Simulation summary

compound & symmetry & functional & result \\
\hline
MgZn$_{2}$As$_{2}$ & P$\bar{3}$m1, #164 & DFT-HSE06 & calculated E$_{gap}$ 0.7 eV \\
Ca$_{2}$GaN & Cmcm, #63 & r2SCAN+rVV10 & hyperbolic bandwidth 1.11 eV; chroma in the L*a*b* color space 8; L* value 68; a* 8; yellowness (b*) 1; minimum plasma frequency over polarization directions 1.09 eV \\
BeP2O6 & C2221 & r2SCAN+rVV10 & E$_{form}$ -2.5 eV per atom \\
α-potassium tetrabromozincate & - & DFT-HSE06 & calculated E$_{gap}$ 5.0 eV \\
YbNiPF & P4/nmm, #129 & the Hubbard-I limit (on PBEsol, with multiplets scaled to measurement) & valence of the f ion in the Hubbard-I limit 2 \\
YMg$_{2}$ & I4/mmm, #139 & DFT-PBEsol & calculated E$_{gap}$ 0.0 eV \\
La$_{2}$ZnO$_{4}$ & I4/mmm, #139 & DFT-HSE06 & mean atomic volume 14 A^3/atom \\
AuPH$_{2}$ & R32, #155 & r2SCAN+rVV10 & density 4.98 g/cm³; formation energy ΔE$_{cp}$ relative to the most competing phases 49 meV/atom; atomisation energy per atom 3.03 eV per atom \\
HgPSe$_{2}$S & P$\bar{1}$, #2 & rev-vdW-DF2 & density 5.66 g/cm³; formation energy ΔE$_{cp}$ relative to the most competing phases 14 meV/atom \\
PdBrF & P3m1, #156 & GW (G0W0@r2SCAN) & calculated E$_{gap}$ 2.4 eV \\
ZnIn2I4 & P21 & DFT-HSE06 & calculated E$_{g}$ (direct) 2.97 eV; calculated band-gap energy (incl. SOC) 2.89 eV \\
BaAl$_{2}$Te$_{4}$ & P4/nbm, #125 & r2SCAN+rVV10 & static ε$_{r}$ 9 \\
Cd$_{2}$Si$_{2}$SbAs$_{3}$ & C2, #5 & DFT-r2SCAN & average electron effective mass 0.09 m_0 \\
LiMgCuBe$_{3}$ & R3m, #160 & DFT-r2SCAN & frequency of the lowest-lying optic mode at the zone centre 219 cm⁻¹; highest Γ-point phonon frequency without LO–TO splitting 589 cm⁻¹ \\
MgZrCl$_{6}$ & Fm$\bar{3}$m, #225 & DFT-r2SCAN & density 2.23 g/cm³; formation energy ΔE$_{cp}$ relative to the most competing phases 106 meV/atom; atomisation energy per atom 3.92 eV per atom \\
thallium fluoride (TlF) & P4/nmm, #129 & r2SCAN+rVV10 & highest hole effective mass in any crystal direction 2.36 m_0; splitting between the top two valence bands at the VBM 1.46 eV; minimum CB to CB+1 separation ΔE$_{min}$ around the CBM 0.43 eV; closest approach in energy of the top valence band to the next lower band around the VBM 1.02 eV; larger of the average electron and hole effective masses 2.05 m_0; ⟨m*⟩(heavier carrier)/⟨m*⟩(lighter carrier) 5.71 \\